| Crystal | Space group | System | Functional | Remark | Volume [Å³ per atom] | experiment |
|---|---|---|---|---|---|---|
| HfSiO4 | P2 | - | MACE-MPA-0+D3(BJ) (machine-learned potential) | - | 15.2 | HfSiO4 (I41/amd): volume = 10.73 Å³/atom (diffraction) |
| SnSi3CGe3 | Cm | +1% uniaxial strain along [100] | PET-OMAD-S+D3(BJ) (machine-learned potential) | - | 18.9 | - |
| wurtzite MgTe | - | - | PBE | - | 34.4 | volume = 33.00 Å³/atom (diffraction) |
| Os | P6_3/mmc | at 4 GPa | PBEsol | - | 13.7 | Os (P63/mmc) at ambient pressure: volume = 13.98 Å³/atom (diffraction) |
| ordered In0.25Ga0.25Al0.5P0.75As0.25 | Amm2 | Amm2 order with 100% unlike pairs | GFN1-xTB (tight binding) | - | 22.7 | - |
| Mg6SSe4Te | P3m1 | - | PBE | - | 27.4 | - |
| Li2TeO4 | Cmcm | - | MACE-MPA-0 (machine-learned potential) | - | 12.3 | Li2TeO4 (P4122): volume = 10.82 Å³/atom (diffraction) |
| Pb3HfSn2S9 | Cmmm | - | PBEsol | - | 24.8 | - |
| Fe7Co | Immm | +0.5% biaxial strain in the (001) plane | MEAM (force field) | - | 11.8 | - |
| OsSbSe | P2_1/c | - | CHGNet 0.3.0 (machine-learned potential) | - | 20.5 | - |
| MgSrTe2 | P4/mmm | - | r2SCAN | - | 32.8 | - |
| Zr2TiN3 | P-3m1 | - | LDA | - | 10.8 | - |
| TaLuO4 | P-4m2 | - | PET-OMat-S (machine-learned potential) | - | 11.2 | TaLuO4 (P2/c): volume = 11.92 Å³/atom (diffraction) |
| MoSSe | P-6m2 | - | GFN1-xTB (tight binding) | doubtful: it relaxed to a cell whose proportions differ from the given one's by over 8% | 19.0 | - |
| PbSnS2 | R-3m | - | PBEsol | - | 24.6 | - |
| AlGaNP | Pmm2 | +1% biaxial strain in the (001) plane | LDA | - | 15.0 | - |